Simulation summary

- rhombohedral Ba₂BiTaO₆ in R3̄: r2SCAN+rVV10 energy of formation -2.84 eV/atom
- Li2ZrP2 in P-3m1: PBE energy of formation -0.97 eV/atom
- monoclinic FeCrNb₂O₈ in P2: r2SCAN+U volume 10.8 Å³/atom
- NaHF2 in R-3m: AFQMC on cohesion (against r2SCAN) correction by AFQMC to the cohesive energy 0.05 eV per atom
- rhombohedral Rb₂Pt₃O₄ in R3̄m: HSE06 net moment 0.00 μB/atom
- trigonal cuprous iodide in P3̄m1: r2SCAN electronic permittivity by r2SCAN 5.35; vs experiment: CuI (zincblende, F-43m): electronic permittivity 5.5
- tetragonal Be₅(SO₄)₃Cl₄ in P4̄: HSE06 net moment 0.00 μB/atom
- tetragonal RbCu₂O₂F in I4₁md: r2SCAN energy of formation -1.29 eV/atom
- cubic RbTl₂AlF₆ in Fm3̄m: r2SCAN energy of formation -2.94 eV/atom
- hexagonal WTeSe in P6₃mc: HSE06 calculated band gap 1.30 eV
- orthorhombic FeCrBr₄ in Fdd2: r2SCAN+U+rVV10 net moment 0.00 μB/atom
- tetragonal AgNdSe₂ in P4̄2₁m: r2SCAN+rVV10 volume 26.2 Å³/atom
- orthorhombic Li₂CrO₃ in Cmcm: r2SCAN+U net moment 0.00 μB/atom
- monoclinic KCrCl₃ in C2/c, element: Cr: r2SCAN+U+V mean U by linear response in r2SCAN 4.89 eV, mean V to the ligands by linear response in r2SCAN -0.05 eV
- cubic RuVSe in F4̄3m: r2SCAN largest atomic moment 1.29 μB, magnetisation 0.24 T, size of the spin polarisation at Fermi level 98 %, lead of parallel spins over the best other order 86 meV per magnetic atom
- tetragonal BaLaF₅ in I4₁md: r2SCAN calculated least direct gap 6.55 eV
- hexagonal Zr₅CuSn₃ in P6₃/mcm: r2SCAN density 7.65 g/cm³, energy above competing phases -16 meV/atom, cohesive energy 5.28 eV/atom, states at Fermi level 0.75 per eV per atom
- CsCdAs in P63/mmc: HSE06 calculated least direct gap 0.55 eV
- monoclinic yttrium borate in P2₁: the learned potential PET-MAD, at its own relaxed structure and not DFT's volume, as a learned potential alone relaxes it 10.54 Å³ per atom, formation energy, as a learned potential alone relaxes it -3.285 eV per atom, energy above rivals, as a learned potential alone relaxes it 101 meV per atom
- triclinic GeC₄F₃ in P1: r2SCAN+rVV10 net moment 0.00 μB/atom
- NaCrF3 perovskite in P-1: r2SCAN+rVV10 net moment 0.00 μB/atom
- cubic TlAg₄VO₄ in F4̄3m: r2SCAN+rVV10 volume 16.2 Å³/atom
- wolframite-type magnesium molybdate: PBE volume 11.2 Å³/atom; vs experiment: MgMoO4 (C2/m): volume 13.23 Å³/atom (293 K, diffraction)
- CdI2-type silicon disulfide: r2SCAN+rVV10 energy of formation -0.66 eV/atom; vs experiment: SiS2 (Ibam): formation enthalpy -250.6 kJ/mol (298 K)